Calculated properties

Compound  Symmetry  System  Theory  Remark  Result  lab value
SiSSe  #156  on the lattice of GeSSe  DFT (PBEsol)  -  theoretical band gap 0.49 eV  -
Ge2Ga2O5  P-3m1  -  vdW-DF-cx  -  theoretical band gap 0.70 eV  -
TiIn  #123  +1.5% uniaxial strain along [100], other dimensions held  LAK  -  density of electronic states g(E) within roughly 0.2 eV on either side of the Fermi level 0.663 states/eV per atom; average electron speed at the Fermi level 4.345 10⁵ m/s  -
InFe3O6  R3  +1.5% biaxial strain in the (0001) plane  DFT (PBEsol)  -  largest single-site spin moment (m_max) 3.773 μB; mean in-plane stress σ_∥ (positive = tensile) 4.830 GPa  -
HfMoO5  #6  -1.5% uniaxial strain along [100]  PBE0@PBE  -  theoretical band gap 2.73 eV  -
TaSi5Ge6  #5  -  DFT (PBEsol)  without LO-TO splitting  highest phonon wavenumber at q = 0 (without LO–TO splitting) 382 cm⁻¹  -
Rb2InGaSe4  #121  -  MACE-MPA-0 (machine-learned potential)  -  lowest zone-centre optic mode frequency (negative when imaginary) 41.66 cm⁻¹  -
In2Ga2PSb3  #38  -  DFT (PBEsol)  -  mean atomic volume 29.2 A^3/atom  -
Ru4Co  #164  on the lattice of Ru4Ir  DFT (PBE)  -  average nearest-neighbor distance 2.654 Å; Co-site bond length averaged over the 12 nearest neighbours 2.661 Å  -
K2LaScTe4  #12  -  MACE-MPA-0+D3(BJ) (machine-learned potential)  -  K_0 28 GPa  -
In3NP2  P3m1  -  PET-OMat-S (machine-learned potential)  -  VRH shear modulus G 31.94 GPa; Hill Young's modulus E_H 82.96 GPa; elastic stiffness c11 112.5 GPa; elastic stiffness c12 44.32 GPa; elastic stiffness c13 41.71 GPa; elastic stiffness c33 139.5 GPa  -
layered LiCoO2  R-3m  -  DFT (PBEsol)  -  K_0 160 GPa  bulk modulus = 149 GPa (powder, high-pressure X-ray diffraction)
Mn2PbO4  #40  -  PBE+U  -  formation energy per atom -1.66 eV per atom  -
InAlNSb  #156  -  MS2  -  density of electronic states g(E) within roughly 0.2 eV on either side of the Fermi level 0.203 states/eV per atom  -
Cd3ZnSSe3  Cm  +1% biaxial strain in the (001) plane  DFT (PBEsol)  -  cell parameter a 15.67 Å; cell parameter along the b axis 4.192 Å; cell length c 7.196 Å; ρ 5.360 g/cm3; average nearest-neighbor distance 2.515 Å; d_min(Zn–first shell) 2.439 Å  -
Hf2TaNbC4  #12  -  MACE-MPA-0 (machine-learned potential)  -  formation energy per atom -0.86 eV per atom  -
HgZn4S5  #160  -  DFT (PBEsol)  doubtful: it includes the strain energy of another functional's geometry  formation energy per atom -0.66 eV per atom  -
Pt3NiGeSi3  Pm  +3% uniaxial strain along [001]  r2SCAN meta-GGA  -  density of electronic states g(E) within roughly 0.2 eV on either side of the Fermi level 0.298 states/eV per atom; ΔE vs. the undeformed cell 7.476 meV/atom; uniaxial stress (+ tensile, − compressive) 5.206 GPa  -
SrZn4S5  #166  -  PET-OMAD-S (machine-learned potential)  without LO-TO splitting  highest phonon wavenumber at q = 0 (without LO–TO splitting) 307 cm⁻¹  -
hexagonal vanadium disilicide  -  -  DFT (PBEsol)  -  mean atomic volume 12.5 A^3/atom  volume = 12.82 Å³/atom (diffraction)
MnNiC2O6  #148  -  DFT (PBEsol)  -  elastic stiffness c44 49.08 GPa; largest single-site spin moment (m_max) 4.073 μB; Poisson's ratio (Voigt–Reuss–Hill average) 0.304; isotropic aggregate V_P 6.971 km s⁻¹; polycrystalline transverse sound velocity 3.699 km s⁻¹; Debye temperature from elastic constants 584.2 K  -
HfZrO4 (HZO)  #115  +1% uniaxial strain along [100]  DFT (PBE)  doubtful  hole conductivity effective mass (directional harmonic mean) 1.262 mₑ  -
ZrSnS4  -  two-dimensional (2D) nanosheet  HSE06@PBE  -  theoretical band gap 1.12 eV  -
YCu2GaO4  #164  -  DFT (PBEsol)  doubtful  hole conductivity effective mass (directional harmonic mean) 3.802 mₑ  -
Ba3BPO7  #186  +1.5% uniaxial strain along [0001], other dimensions held  r2SCAN meta-GGA  -  average nearest-neighbor distance 1.782 Å; d_min(O–first shell) 1.392 Å; longest center-to-vertex distance in the O coordination polyhedron 1.542 Å  -
Pb2Si2CGe3  #6  -  SevenNet-0 (machine-learned potential)  -  VRH shear modulus G 11.86 GPa; Hill Young's modulus E_H 32.91 GPa; Poisson's ratio (Voigt–Reuss–Hill average) 0.388; isotropic aggregate V_P 3.284 km s⁻¹; polycrystalline transverse sound velocity 1.405 km s⁻¹; Debye temperature from elastic constants 163.4 K  -
Ba4TiCr3O12  #65  -  PBE+U  -  formation energy per atom -2.77 eV per atom  -
C2Si3  #8  -  revPBE  -  density of electronic states g(E) within roughly 0.2 eV on either side of the Fermi level 0.122 states/eV per atom  -
Co3N4  #227  on the lattice of Co3O4  DFT (PBE)  doubtful  density of electronic states g(E) within roughly 0.4 eV on either side of the Fermi level 0.842 states/eV per atom  -
NbVSe5  #31  -  PBE+U  -  mean atomic volume 29.0 A^3/atom  -
CdZn5Se3Te3  #156  -  WC  -  mean atomic volume 26.9 A^3/atom  -
Mn6AlGe  #123  -  PET-OMat-S (machine-learned potential)  not the ground state; doubtful: it relaxed to a cell whose proportions differ from the given one's by over 8%  VRH shear modulus G 70.81 GPa; Hill Young's modulus E_H 183.1 GPa; elastic stiffness c11 288.1 GPa; elastic stiffness c12 23.46 GPa; elastic stiffness c13 130.2 GPa; elastic stiffness c33 181.4 GPa  -